First-principles data

We ran GGA-PBE on fluorite-type LuH2 (space group Fm-3m) and found that its density of states within about 0.2 eV of the Fermi energy is 0.195 states/eV per atom and its ⟨v_F⟩ is 7.170 10⁵ m/s. We ran PBE+D3 on Al2PBi (space group R3m) (on the lattice of Al2PSb) and found that its density of states within about 0.2 eV of the Fermi energy is 0.059 states/eV per atom. We ran GGA-PBE on ScZn3C2 (space group P6/mmm) (on the lattice of LaZn3C2) (remark: doubtful) and found that its density of states within about 0.2 eV of the Fermi energy is 0.438 states/eV per atom. We ran revTPSS on C3 N1 Zr4 (space group R-3m) ((0001) biaxial strain, ε = -0.75%) and found that its density of states within about 0.2 eV of the Fermi energy is 0.172 states/eV per atom. We ran BLYP on IrCuAl2 (space group P4mm) and found that its density of states within about 0.2 eV of the Fermi energy is 0.472 states/eV per atom and its ⟨v_F⟩ is 4.081 10⁵ m/s. When HfTiW2Mo2 (space group Imm2) (-1% biaxial strain in the (001) plane) is calculated with WC, the density of states within about 0.2 eV of the Fermi energy is 0.491 states/eV per atom, the E_strained − E_unstrained is 3.219 meV atom⁻¹ and the average of the two in-plane principal stresses (tension taken as positive) is -2.985 GPa. Measurements on unstrained Co (P63/mmc) find an ordered moment of 1.72 μB (for Co, 0 K, neutron diffraction). We ran GGA-PBE on hcp cobalt (space group P6₃/mmc) ((0001)-plane biaxial strain: -4.5%, cell clamped out of plane) and found that its density of states within about 0.2 eV of the Fermi energy is 0.876 states/eV per atom, its ⟨v_F⟩ is 3.500 10⁵ m/s, its spin polarisation near the Fermi level is -62.78 %, its maximum atom-resolved spin moment is 1.544 Bohr magnetons, its E_strained − E_unstrained is 87.92 meV atom⁻¹ and its average of the two in-plane principal stresses (tension taken as positive) is -32.56 GPa. We ran GGA-PBEsol on Cu2 Sb2 Sr1 (space group P4/nmm) ((001) biaxial strain, ε = +1%) and found that its density of states within about 0.2 eV of the Fermi energy is 0.310 states/eV per atom, its E_strained − E_unstrained is 1.161 meV atom⁻¹ and its average of the two in-plane principal stresses (tension taken as positive) is 0.952 GPa. We ran AM05 on N2 Nb1 Ru1 (space group P4/mmm) and found that its density of states within about 0.2 eV of the Fermi energy is 0.562 states/eV per atom and its ⟨v_F⟩ is 3.920 10⁵ m/s. When Ag3 Pd3 Sn2 (space group Pmm2) (sheared by +4.5% between the [010] and [100] axes) is calculated with GGA-PBE, the density of states within about 0.2 eV of the Fermi energy is 0.403 states/eV per atom, the E_strained − E_unstrained is 2.699 meV atom⁻¹ and the shear stress σ_s is 1.135 GPa. We ran GGA-PBEsol on Hf1 Ni2 Si4 Zr1 (space group Pm) ((001)-plane biaxial strain: +1.5%, cell clamped out of plane) and found that its density of states within about 0.2 eV of the Fermi energy is 0.301 states/eV per atom, its E_strained − E_unstrained is 6.931 meV atom⁻¹ and its average of the two in-plane principal stresses (tension taken as positive) is 5.413 GPa. When Al5 Cu1 W2 (space group P4/mmm) is calculated with GGA-PBEsol, the density of states within about 0.2 eV of the Fermi energy is 0.125 states/eV per atom. We ran GGA-PBEsol on Hf1 Nb1 O6 Pb2 (space group P4/mmm) ((110) biaxial strain, ε = -1.2%) and found that its density of states within about 0.2 eV of the Fermi energy is 0.357 states/eV per atom, its E_strained − E_unstrained is 3.362 meV atom⁻¹ and its average of the two in-plane principal stresses (tension taken as positive) is -3.006 GPa. We ran optB86b-vdW on O6 Re1 Sc1 Sr2 (space group Fm-3m) and found that its density of states within about 0.2 eV of the Fermi energy is 0.430 states/eV per atom. When Pt1 S4 W1 (space group P-6m2) is calculated with PBE+D3(BJ), the density of states within about 0.2 eV of the Fermi energy is 0.526 states/eV per atom. We ran rVV10 on bismuth-IV (space group Cmce) (sheared by +5.4% between the [010] and [100] axes) (remark: doubtful: the k-mesh, or the interpolation on it, may be too coarse) and found that its density of states within about 0.2 eV of the Fermi energy is 0.552 states/eV per atom. When NiSi2 (space group Fm-3m) is calculated with r²SCAN, the density of states within about 0.2 eV of the Fermi energy is 0.272 states/eV per atom and the ⟨v_F⟩ is 7.212 10⁵ m/s. When Cr1 Hg2 O4 (space group I4/mmm) is calculated with GGA-PBE, the density of states within about 0.2 eV of the Fermi energy is 0.332 states/eV per atom and the spin polarisation near the Fermi level is 21.64 %. We ran optB88-vdW on Ni2 Pt1 Ru1 Si4 Zr2 (space group C222) and found that its density of states within about 0.2 eV of the Fermi energy is 0.496 states/eV per atom. When C54-titanium disilicide is calculated with GGA-PBEsol, the density of states within about 0.2 eV of the Fermi energy is 0.368 states/eV per atom. We ran GGA-PBE on Cd2 Eu1 Sb2 (space group P-3m1) (external pressure of 6 GPa) (remark: doubtful) and found that its density of states within about 0.2 eV of the Fermi energy is 0.237 states/eV per atom and its spin polarisation near the Fermi level is 78.40 %. We ran LDA on C4 Ta3 W1 (space group Pmmm) and found that its density of states within about 0.2 eV of the Fermi energy is 0.344 states/eV per atom. We ran MS2 on InGa3N3As (space group P3m1) and found that its density of states within about 0.2 eV of the Fermi energy is 0.116 states/eV per atom. Experiment gives Mn (α, I-43m) a shear modulus of 79.5 GPa. Experiment gives Mn (α, complex cubic, I-43m) a Young's modulus of 200 GPa. We ran GGA-PBEsol on manganese (Mn) (space group Fm-3m) and found that its density of states within about 0.2 eV of the Fermi energy is 1.444 states/eV per atom, its ⟨v_F⟩ is 4.135 10⁵ m/s, its Hill shear modulus is 138.5 GPa, its VRH-averaged elastic modulus E is 361.8 GPa, its elastic tensor component C11 is 428.6 GPa and its elastic tensor component C12 is 252.4 GPa. We ran r²SCAN on HfNb2TiC4 (space group C2/m) (-1.5% biaxial strain in the (100) plane, other dimensions held) and found that its density of states within about 0.2 eV of the Fermi energy is 0.304 states/eV per atom, its E_strained − E_unstrained is 11.46 meV atom⁻¹ and its average of the two in-plane principal stresses (tension taken as positive) is -11.06 GPa. We ran LDA on Nb2 Pt1 S2 Se4 (space group P3m1) and found that its density of states within about 0.2 eV of the Fermi energy is 0.502 states/eV per atom. We ran RPBE on MnP-type PdSn ((010)-plane biaxial strain: +1%, cell clamped out of plane) and found that its density of states within about 0.2 eV of the Fermi energy is 0.282 states/eV per atom, its E_strained − E_unstrained is 2.362 meV atom⁻¹ and its average of the two in-plane principal stresses (tension taken as positive) is 1.618 GPa. When Co6 Ta1 Ti1 (space group P4/mmm) ((100) biaxial strain, ε = +3%) is calculated with GGA-PBEsol, the density of states within about 0.2 eV of the Fermi energy is 1.116 states/eV per atom, the spin polarisation near the Fermi level is -70.92 % and the maximum atom-resolved spin moment is 1.044 Bohr magnetons. We ran GGA-PBE on Nb1 Ta1 Te5 (space group Pm) (external pressure of 8 GPa) (remark: doubtful) and found that its density of states within about 0.2 eV of the Fermi energy is 0.616 states/eV per atom. Experiment gives ZrN (Fm-3m) a shear modulus of 160 GPa, a Young's modulus of 510 GPa (fcc), a C11 of 471 GPa (295 K, neutron scattering) and a C12 of 88 GPa (295 K, neutron scattering). When rock-salt zirconium nitride (space group Fm-3m) is calculated with GGA-PBE, the density of states within about 0.2 eV of the Fermi energy is 0.328 states/eV per atom, the ⟨v_F⟩ is 10.31 10⁵ m/s, the Hill shear modulus is 147.8 GPa, the VRH-averaged elastic modulus E is 367.8 GPa, the elastic tensor component C11 is 513.0 GPa and the elastic tensor component C12 is 102.9 GPa. When Sc6In2CN (space group Fm-3m) is calculated with GGA-PBE, the density of states within about 0.2 eV of the Fermi energy is 0.364 states/eV per atom. When Nb1 Si6 Ta2 (space group C222) ((001) biaxial strain, ε = +1%) is calculated with rSCAN, the density of states within about 0.2 eV of the Fermi energy is 0.306 states/eV per atom.